1. CaCdS2 (R-3m): r2SCAN+rVV10 volume per atom 21 A^3/atom
2. RbBF4 (F-43m): r2SCAN volume per atom 18 A^3/atom; vs measured: RbBF4 (Pnma): volume 15.61 Å³/atom (diffraction)
3. CrO (P4₂/m): r2SCAN+U density ρ 5.11 g/cm3
4. NaAlTe₂ (I4/mcm): PBE net spin moment 0.0 Bohr magnetons per atom
5. carobbiite (KF): r2SCAN0 calculated VBM–CBM gap 9.5 eV; vs measured: band gap 10.7 eV (rocksalt)
6. MgMn₁₉O₂₀ (C2/m): r2SCAN+U (remark: the magnetic order is undecided) net spin moment 0.4 Bohr magnetons per atom
7. Tl₄Hg₃O₄ (P2/m): r2SCAN+rVV10 volume per atom 22 A^3/atom
8. ScZrAl₄ (F4̄3m): r2SCAN calculated VBM–CBM gap 0.0 eV
9. Ba₃Ti₄F₁₈ (R3): r2SCAN volume per atom 14 A^3/atom
10. CoVF₈ (P2₁), transition: Néel: r2SCAN+U fit to orders, mean field T_N^MF (total-energy mapping) 400 K
11. ZrReB (Pmma): r2SCAN shear modulus μ 112.5 GPa, elastic modulus (E) 291 GPa
12. EuBi₂O₄Br (P4/mmm): r2SCAN formation energy per atom -2.0 eV per atom
13. LiOs (P6̄m2): r2SCAN formation energy per atom 0.2 eV per atom
14. Ba₃MgSi₂O₈ (P3̄m1): r2SCAN density ρ 5.18 g/cm3, decomposition energy ΔE_d (compound minus competing phases) 5 meV per atom, atomisation energy per atom 6.07 eV per atom
15. Fe5O8 (C2/m): r2SCAN largest local moment 3.73 Bohr magnetons, magnetisation μ_0M 0.33 T, energy by which FM order is favored over the best competing order -399 meV per magnetic atom
16. Cu2ZrIn (Fm-3m): r2SCAN formation energy per atom -0.3 eV per atom
17. TlSnSbSe₃ (P3m1): r2SCAN+rVV10 volume per atom 28 A^3/atom
18. BaThO₃ (Pnma): r2SCAN bulk modulus B_0 117 GPa
19. MgBeSi₂N₄ (I4̄): PBE bulk modulus B_0 193 GPa
20. IO₃ (R3̄): r2SCAN+rVV10 volume per atom 12 A^3/atom
21. Cs2AuBi (Cmme): HSE06 calculated smallest direct gap 1.46 eV
22. Ti₄Nb₃Ga (P4/mmm): PBE density ρ 6.59 g/cm3, atomisation energy per atom 5.69 eV per atom, density of states at the Fermi level 1.17 per eV per atom
23. Bi₂CdO₆ (P3̄1m): r2SCAN+rVV10 volume per atom 14 A^3/atom; vs measured: Bi2CdO6 (P321): volume 13.93 Å³/atom (diffraction)
24. VCoGa₈ (Pm3̄m): r2SCAN calculated VBM–CBM gap 0.0 eV